Calculated properties

Q: What does WC give for trigonal Ga3PAsSb(11-20) surface (P3m1, trigonal) (6.2 Å film)?
A: The VBM depth below vacuum is 5.04 eV.

Task: estimate the vdW-DF-C09 result for a (100) film of MgSiO3 (about 12 Å thick (on the ordered crystal's own axes)).
Answer: VBM depth below vacuum 7.82 eV

Task: estimate the HSE06@PBE result for an atomically thin sheet of monoclinic PbGeO2 (Pc, monoclinic) (2 layers).
Answer: VBM depth below vacuum 5.20 eV

Task: estimate the PBE+D3(BJ) result for an atomically thin sheet of monoclinic ZrSn2Se6 (C2/m, monoclinic) (1 layer).
Answer: VBM depth below vacuum 5.82 eV

Q: What does r2SCAN give for an atomically thin sheet of InGaSe2 (remark: doubtful)?
A: The VBM depth below vacuum is 6.28 eV.

Task: estimate the rev-vdW-DF2 result for a sheet of 2H-WS2 (P63/mmc) (1 layer).
Answer: VBM depth below vacuum 5.91 eV
Experiment gives WS2 (R3m) an ionisation energy of 5.74 eV (film, 1 layer).

Task: estimate the r2SCAN+D3(BJ) result for NaCl-type lithium iodide(110) surface (17.0 Å film).
Answer: VBM depth below vacuum 6.19 eV
Experiment gives LiI (Fm-3m) an ionisation energy of 7.3 eV (photoemission threshold).

Q: What does LDA give for the (11-20) surface of ScCdInO4 (R3m) (6.8 Å film)?
A: The VBM depth below vacuum is 5.92 eV.

Task: estimate the LAK result for barite-type barium selenate(100) surface (13.7 Å film).
Answer: VBM depth below vacuum 6.11 eV

Task: estimate the PBE result for a thin film exposing the (101) face of hafnia (HfO2) (about 9 Å thick).
Answer: VBM depth below vacuum 6.92 eV

Task: estimate the r2SCAN+rVV10 result for rhombohedral SnGeSSe(11-20) surface (R3m, rhombohedral) (8.0 Å film).
Answer: VBM depth below vacuum 4.94 eV

Q: What does RPBE give for the (001) surface of tetragonal tin(II) fluoride (SnF2) (P4_12_12, tetragonal) (10.7 Å film)?
A: The VBM depth below vacuum is 5.48 eV.

Q: What does revPBE give for an atomically thin sheet of Ge4Se3S?
A: The VBM depth below vacuum is 4.49 eV.

Task: estimate the PBE result for trigonal In2AlAsSb2(11-20) surface (P3m1, trigonal) (4.5 Å film).
Answer: VBM depth below vacuum 5.02 eV

Task: estimate the optB86b-vdW result for an atomically thin sheet of monoclinic Sn3S2Se4 (Cm, monoclinic) (2 layers) (remark: doubtful).
Answer: VBM depth below vacuum 6.00 eV

Task: estimate the HSE06 result for an atomically thin sheet of 2H-WSSe (P6_3mc, hexagonal) (1 layer) (remark: doubtful).
Answer: VBM depth below vacuum 5.47 eV

Task: estimate the HSE06@PBE result for an atomically thin sheet of monoclinic Ge2SSe (P2_1/m, monoclinic) (2 layers).
Answer: VBM depth below vacuum 4.86 eV
Experimentally, Ge2SSe (alloy, Pnma) has an ionisation energy of 5.6 eV (XPS).

Task: estimate the HSE06@PBE result for alpha-gallium(III) oxide(0001) surface (R-3c, rhombohedral) (9.0 Å film).
Answer: VBM depth below vacuum 8.24 eV

Task: estimate the PBE result for a sheet of ZrSnS4 (P2/m) (1 layer).
Answer: VBM depth below vacuum 6.53 eV

Q: What does PBE give for beta-GaAlO3(100) surface (5.9 Å film)?
A: The VBM depth below vacuum is 6.83 eV.

Task: estimate the PBE result for the (10-10) surface of CdZnS2 (P63mc) (10.4 Å film).
Answer: VBM depth below vacuum 5.67 eV

Q: What does PBE give for monoclinic Hg2SSe(010) surface (Cm, monoclinic) (6.4 Å film)?
A: The VBM depth below vacuum is 5.60 eV.

Task: estimate the PBEsol result for trigonal InGaP2(11-20) surface (P3m1, trigonal) (6.0 Å film).
Answer: VBM depth below vacuum 5.54 eV

Task: estimate the PBEsol result for CsCl-type rubidium bromide(110) surface (8.6 Å film).
Answer: VBM depth below vacuum 5.13 eV